Formula & Space group & Case & Method & Result & observed \\
\hline
trigonal ordered Hg0.25Zn0.75S & P3m1 & neutral mercury-on-zinc antisite defect (Hg_{Zn}) (site 1 of 6), calculated in a cell of 48 atoms & HSE06@PBE & theoretical largest energy gap near the Fermi level 1.739 eV; theoretical energy of the lowest unoccupied state relative to the highest occupied state 1.739 eV & - \\
hcp ruthenium metal (10-10) surface & - & thickness t = 14.0 Å & DFT (PBEsol) & electronic density of states near the Fermi level (within about 0.2 eV) 1.230 states/eV per atom & - \\
monoclinic AlGaO3 & - & - & HSE06@PBE & theoretical energy band gap 5.16 eV & AlGaO3 (alloy, R-3c): band gap 6.45 eV (film, XPS energy-loss onset) \\
MnCr2S4 & I41/amd & - & hybrid DFT (HSE06) & theoretical largest energy gap near the Fermi level 1.050 eV; theoretical energy of the lowest unoccupied state relative to the highest occupied state 1.050 eV; largest atomic spin magnetic moment 4.263 Bohr magnetons & MnCr2S4 (Fd-3m): ordered moment 4.7 μB (powder, for Mn, 4.2 K, neutron diffraction) \\
Si3Ge & P-4m2 & - & GFN1-xTB (tight binding) & volume 22.6 Å³ per atom & - \\
rhombohedral In2CTe (11-20) surface & R3m & thickness t = 7.9 Å & DFT-LDA & VBM depth below vacuum 5.08 eV & - \\
orthorhombic Ti2Nb3CN4 & Immm & - & DFT (PBEsol) & formation energy -1.37 eV atom⁻¹ & - \\
tetragonal ordered Ta0.6Nb0.4C & I4/mmm & boron atom occupying a carbon lattice site (B_{C}) (next to 4 Nb and 2 Ta), 10% B doping & DFT (PBE) & electronic density of states near the Fermi level (within about 0.4 eV) 0.331 states/eV per atom & - \\
CdTiBr5Cl & - & sheet & DFT (PBEsol) & VBM depth below vacuum 7.03 eV & - \\
orthorhombic SnGeSSe & Pmc21 & nanosheet, 2-layer stack & DFT (PBE) & m_e* 0.42 m_0 & - \\
orthorhombic TaMo (100) surface & Cmmm & thickness t = 9.6 Å & DFT (PBEsol) & electronic density of states near the Fermi level (within about 0.2 eV) 1.220 states/eV per atom & - \\
monoclinic Pt3Pd2 (100) surface & C2/m & thickness t = 8.0 Å & DFT (PBEsol) & electronic density of states near the Fermi level (within about 0.2 eV) 1.726 states/eV per atom & - \\
RuCoAl & I4mm & - & DFT (PBEsol) & magnetic moment 0.68 μ_B/atom & - \\
monoclinic SnSi3CGe3 & Cm & - & DFT (PBE) & cell parameter a 7.765 angstrom; length of lattice vector b 7.693 angstrom; length of lattice vector c 6.560 angstrom & - \\
orthorhombic antimony(III) sulfide & Pnma & nanosheet, 3-layer stack & DFT-LDA & theoretical direct gap E_g,dir 1.249 eV & bulk Sb2S3 (Pnma): smallest direct gap 1.72 eV (single crystal, direct, optical absorption) \\
rhombohedral K4ZnP2 (11-20) surface & R-3m & thickness t = 8.5 Å & DFT (PBE) & VBM depth below vacuum 2.78 eV & - \\